crystal	symmetry	system	functional	remark	calculated energy gap [eV]	expt.
CaO$_6$Sr$_2$W	Pmmn	-	PBE0@PBE	-	5.35	CaO6Sr2W (double perovskite, P21/c): band gap = 3.51 eV (powder, optical gap quoted from earlier work)
Ge2Sc2O5	P-3m1	-	LDA	-	1.00	-
O$_4$TiW	P2$_1$/c	uniaxial strain ε = +2% along [100]	PBEsol	-	0.00	-
D03 Fe$_3$Ga	-	antiferromagnetic order between adjacent (110) planes	LDA (VWN)	-	0.00	-
O$_3$S$_3$W$_2$	Cmm2	uniaxial strain ε = +1% along [010]	LDA	-	0.00	-
HfO$_3$Sn	R$\bar{3}$	-	HSE06	-	3.02	-
IrPtW$_2$	Pmm2	(100) plane strained biaxially by -2.25%	optB88-vdW	-	0.00	-
diantimony tritelluride (Sb$_2$Te$_3$)	R$\bar{3}$m	pressurized to 2 GPa	HSE06	-	0.00	Sb2Te3 (rhombohedral tetradymite-type, R-3m) at ambient pressure: band gap = 0.26 eV (4.2 K, tunnelling spectroscopy)
Pt3NiSi4	Pm	+3% biaxial strain in the (001) plane	WC	-	0.00	-
SSeZr	P3m1	-	GW (G0W0@PBE)	-	1.22	SSeZr (P-3m1): band gap = 1.46 eV (single crystal, n-type, approximate)
α-trisilicon tetranitride	P31c	(0001) plane strained biaxially by -1.5%	HSE06@PBE	-	6.42	unstrained Si3N4 (P31c): optical gap = 5.6 eV (powder, diffuse reflectance edge)
rock-salt silver monochloride	-	-	GW (G0W0@PBE)	-	2.18	band gap = 3.0 eV
STe$_2$Zn$_3$	P$\bar{3}$m1	-	PBE	-	0.00	-
Al$_2$As$_5$BIn$_2$	R3m	-	PBEsol	-	0.00	-
Sb2Se2Te	-	sheet, +3% biaxial strain in its plane	GLLB-SC	-	1.23	-
WCrO6	Cmm2	-	PBEsol	-	0.86	-
GeHf$_2$O$_8$Sn	Cmm2	pressurized to 2 GPa	r2SCAN	-	2.94	-
tungsten(IV) sulfide (WS$_2$)	P6$_3$/mmc	lattice fixed to that of WSe$_2$	r2SCAN+rVV10	-	0.71	unstrained WS2 (layer-type, P63/mmc): band gap = 1.35 eV
MoSe$_4$W	P$\bar{6}$m2	pressurized to 4 GPa	rev-vdW-DF2	-	0.64	Mo0.5W0.5Se2 (monolayer, P63/mmc): optical gap = 1.57 eV (monolayer, 300 K, photoluminescence)
Cd$_4$S$_2$SeTe	R3m	-	PBEsol	-	0.00	-
Al$_8$Cu$_2$NiTi	P422	(110) plane strained biaxially by -1.2%	PBEsol	-	0.00	-
Cl$_3$La$_2$Mn$_2$N$_3$	P$\bar{6}$m2	-	HSE06	-	0.00	-
GeO$_8$Si$_3$	Immm	under +4.5% shear between [010] and [001]	PBEsol	-	3.40	-
Al$_2$As$_2$GaP	P3m1	-	HSE06@PBE	-	1.89	-
CuF$_8$Na$_4$Pd	P$\bar{1}$	-	HSE06	-	3.47	-
diphosphorus pentaselenide (P$_2$Se$_5$)	Fdd2	(100) plane strained biaxially by +2.4%	PBEsol	-	0.50	-
BrClV	Cm	+1% axial strain along [100] at fixed cross-section	optB88-vdW	doubtful: the k-points may have missed a band edge, or a crossing of bands	1.28	-
In$_2$LaO$_6$Y	P3m1	pressurized to 9 GPa	HSE06@PBE	-	3.01	-
CdCu$_2$GeTe$_4$	I$\bar{4}$	-	PBEsol0	-	0.95	-
wurtzite indium monoarsenide	-	-	r2SCAN	-	0.15	InAs (wurtzite, P63mc): band gap = 0.48 eV (nanostructure, 10 K, polarized photocurrent spectroscopy)
Ba2TiSnO6	Pmm2	-0.75% biaxial strain in the (001) plane	r2SCANh	-	3.30	-
GaN$_2$Sc	P4/mmm	lattice fixed to that of ScInN$_2$	PBE	-	0.00	-